Computed values

LaScO3 (space group P3m1); DFT-r2SCAN; me* 1.02 m0
CoCu2Ti (space group #99); WC; ⟨vF⟩ 2.654 10⁵ m/s
monoclinic ZrO2 (space group P21/c); DFT (LDA) (remark: doubtful: it includes the strain energy of another functional's geometry); energy relative to the fluorite phase -30.52 meV atom⁻¹
CoSe (space group #194), 6 GPa; DFT-PBE; V/N 14 Å³ per atom [measured: CoSe (P63/mmc) at ambient pressure: volume = 15.12 Å³/atom (diffraction)]
InN (space group #216); LAK; V/N 16 Å³ per atom [measured: InN (P63mc): volume = 15.39 Å³/atom (diffraction)]
Sr3Ga (space group #225); SevenNet-l3i5 (machine-learned potential); ΔHf 0.0 eV atom⁻¹
HfWO4 (space group #7), (100) in-plane biaxial strain of -0.75%; DFT-PBE; unit cell dimension a 5.245 Å; unit-cell edge length b 4.892 Å; c 5.475 Å; ρ 10.20 g cm⁻³; mean nearest-neighbor separation 1.992 Å; shortest center-to-vertex distance in the Hf coordination polyhedron 2.032 Å
BaCa2PAs (space group #99), (100) in-plane biaxial strain of -0.8%; HSE06@PBE; calculated smallest direct gap 2.516 eV
ordered AlP0.8As0.2 (space group #82), uniaxially strained by +1.2% along [001]; DFT-PBEsol; calculated smallest direct gap 1.753 eV
Fe5Co4Pt2Ni3 (space group #99); SevenNet-l3i5 (machine-learned potential) (remark: doubtful: it relaxed to a cell whose proportions differ from the given one's by over 8%); ΔHf -0.1 eV atom⁻¹
Na5AuO2S (space group #123), (001) in-plane biaxial strain of -1.6%; PET-OMAD-S (machine-learned potential); E_strain 2.335 meV atom⁻¹; mean in-plane stress (negative in compression) -1.242 GPa
ordered Hf0.5Zr0.5C (space group #123), uniaxially strained by -1.2% along [001]; PET-MAD-S 1.6 (machine-learned potential) (remark: without LO-TO splitting); maximum zone-center phonon frequency (no LO-TO splitting) 554 1/cm